r²SCAN gives a mercury atom occupying a gallium lattice site (HgGa) (11-fold site) in Co₂Ga₃ [P-3m1] (dopant: Hg, 16.7%) a DOS within ~0.4 eV of EF of 0.835 states/eV per atom. HSE06 predicts that the Rb₂CuCl₂Br₂ (001) surface [Cmce] (slab thickness = 7.1 Å) has a theoretical bandgap energy of 2.52 eV. Experiment gives bulk Rb2CuCl2Br2 (Cmce) an optical gap of 1.88 eV (powder, called the band gap by the source). SevenNet-l3i5 (machine-learned potential) gives the NiZnAl₄ (110) surface [I4₁/amd] (slab thickness = 8.2 Å) a surface energy σ of 1.12 J m⁻². r2SCAN+D3(BJ) predicts that a sheet of TaPtS2Se2 [Cm] (1 layer) (remark: doubtful) has a workfunction of 4.81 eV.